{"compound": "tetragonal SrBe2N2", "space_group": "I4/mcm", "method": "r2SCAN meta-GGA", "volume [Å³/atom]": 11.8, "observed": "volume 11.93 Å³/atom (diffraction)"}
{"compound": "L21 Ni2FeAl", "method": "r2SCAN meta-GGA", "volume [Å³/atom]": 11.6}
{"compound": "trigonal PrAl2Si2", "space_group": "P-3m1", "method": "r2SCAN meta-GGA", "volume [Å³/atom]": 21.3}
{"compound": "tetragonal Li2CdSnTe4", "space_group": "I-42m", "method": "r2SCAN+rVV10", "volume [Å³/atom]": 32.3}
{"compound": "Sr8Ca8Y7Ru8O45(BO3)", "space_group": "P1", "method": "HSE06 hybrid DFT", "volume [Å³/atom]": 13.1}
{"compound": "orthorhombic Mn6SiB2", "space_group": "Immm", "method": "r2SCAN meta-GGA", "volume [Å³/atom]": 10.5}
{"compound": "rhombohedral MgZnHf2N4", "space_group": "R3m", "method": "r2SCAN meta-GGA", "volume [Å³/atom]": 11.7}
{"compound": "orthorhombic germanium dibromide", "space_group": "Fdd2", "method": "r2SCAN+rVV10", "volume [Å³/atom]": 30.6, "observed": "GeBr2 (P21/c): volume 30.49 Å³/atom (diffraction)"}